Computed values

crystal & symmetry & case & method & remark & result & measured \\
\hline
Sn2HfRuO6 & P4/mmm & - & RPBE & - & formation energy -1.46 eV per atom & - \\
PbV3O8 & Cmmm & - & HSE06 hybrid DFT & - & largest single-site spin moment (m_max) 0.818 μ_B & - \\
ordered SrHf0.5Ti0.5O3 & P4/mmm, #123 & - & TPSS & doubtful & reciprocal of the direction-averaged inverse hole effective mass 1.354 m₀ & - \\
Ir6ZrCaSi4 & P6/mmm, #191 & at 6 GPa & DFT (PBE) & - & calculated band gap 0.00 eV & - \\
ordered W0.75Mo0.25Se2 & P-6m2, #187 & -1% biaxial strain in the (0001) plane & DFT (PBEsol) & - & reciprocal of the direction-averaged inverse hole effective mass 0.931 m₀ & - \\
VWHf2O8 & C2/m, #12 & -1% biaxial strain in the (001) plane & DFT (PBE) & - & average volume per atom 12.0 Å³ per atom & - \\
BePb2S2Se & P3m1 & - & HSE06@PBE & - & calculated band gap 1.20 eV & - \\
zinc-blende CdSe & - & - & PBE+D3 & without LO-TO splitting & top zone-centre optical mode 168 1/cm & zone-centre TO phonon = 169 cm⁻¹ (zincblende, 300 K) \\
MgNb2O6 & P42/mnm & - & DFT (PBEsol) & - & average volume per atom 11.3 Å³ per atom & MgNb2O6 (Pbcn): volume = 11.31 Å³/atom (diffraction) \\
Cr2Hg4As3I3 & Pm, #6 & spins ferromagnetic & DFT (PBE) & - & DOS within ~0.4 eV of E_F 0.234 states/eV per atom; electron spin polarization in an energy window around E_F 70.71 %; largest single-site spin moment (m_max) 3.515 μ_B & - \\
ordered Mg0.25Zn0.75O & P3m1, #156 & at 3 GPa & DFT (PBEsol) & - & average volume per atom 11.6 Å³ per atom & - \\
LaSi2TaO8 & I-4m2, #119 & - & DFT (PBEsol) & - & average volume per atom 11.8 Å³ per atom & - \\
TaHfS2Te2 & - & 2D form, +0.5% biaxial strain in its plane & PBEsol+SOC & - & calculated band gap 0.00 eV & - \\
NiCo2Si6 & Cmcm, #63 & - & r2SCAN meta-GGA & - & DOS within ~0.4 eV of E_F 0.249 states/eV per atom & - \\
ordered GeS0.25Se0.625Te0.125 & Pm, #6 & -2% uniaxial strain along [100] & rev-vdW-DF2 & - & calculated direct band gap 0.561 eV & - \\
vacancy-ordered double perovskite PtK2Br6 & - & - & TPSS & - & formation energy -1.06 eV per atom & formation enthalpy = -1040 kJ/mol, or -1.198 eV/atom (single crystal, 298 K) \\